Calculated properties

## Hf4C3S [P63/mmc], neutral C vacancy (site 1 of 2), 48-atom cell
PBEsol results
density of states within about 0.4 eV of the Fermi energy: 0.277 states/eV per atom

## BaSr2Mn2Si4O14 [C2]
HSE06 results
a-axis length: 14.67 Å
cell length b: 7.786 Å
c-axis length: 5.169 Å
measured: a = 14.59, b = 7.769, c = 5.141 Å (diffraction structure determination, on the paper's own axes)

## ScHfRhCo [F-43m], (110)-oriented surface, 4.5 Å thick layer
HSE06 results
density of states within about 0.2 eV of the Fermi energy: 0.552 states/eV per atom
spin polarization ratio near the Fermi energy: -22.62 %
maximum spin magnetic moment on a single atom: 1.715 μ_B

## Y5Pd4Ga [P4/mmm], neutral B interstitial, simulation box of 40 atoms
r2SCAN results
maximum host-atom displacement: 0.505 Å

## TaNb2Mo5 [I4/mmm]
r2SCAN results
cell volume per atom: 16 Å^3/atom

## SrRhNiGa2 [I-4m2], (100)-oriented surface, 4.1 Å thick layer
vdW-DF3-opt2 results
calculated band-gap energy: 0.0 eV

## CaCu3Si3GeO12 [R-3]
HSE06 results
heat of formation: -2.0 eV per atom

## HfTa3C4 [Cmmm], neutral Ta-site vacancy (site 2 of 2), 32-site supercell, all Δμ = 0 relative to the elemental phases
MACE-MPA-0 (machine-learned potential) results
E_f: 5.1 eV

## ScHfNi [Pnma], (001) surface, 11.4 Å film
mBEEF results
remark: doubtful: it includes the strain energy of another functional's geometry
surface energy: 1.8 J/m²

## Mg2SiO4 [P-3m1], substitutional Au on the Si site, 1 out of 6
MGGAC results
net magnetic moment of the simulation cell (spin only): 1.003 μ_B
maximum spin magnetic moment on a single atom: 0.610 μ_B

## Lu3Ru2Ni [P4/mmm]
HSE06 results
density of states within about 0.4 eV of the Fermi energy: 0.365 states/eV per atom

## TaNbCo [Fmmm]
HSE06 results
density of states within about 0.2 eV of the Fermi energy: 0.612 states/eV per atom

## Pb3SnS4 [Pmn2_1]
HSE06 results
a-axis length: 11.88 Å
cell length b: 6.139 Å
c-axis length: 5.995 Å

## Ti2RhN [R-3m]
r2SCAN results
a-axis length: 2.939 Å
c-axis length: 19.73 Å
density: 7.177 g cm⁻³
avg. NN distance r_NN: 2.231 Å
closest atom–atom distance: 2.077 Å

## LaY2Fe9 [R-3m]
PBEsol+DMFT results
calculated band-gap energy: 0.0 eV

## Bi2O2Se [I4/mmm], Zn substituting for Bi, 1 in 10
r²SCAN+D4 results
maximum spin magnetic moment on a single atom: 0.193 μ_B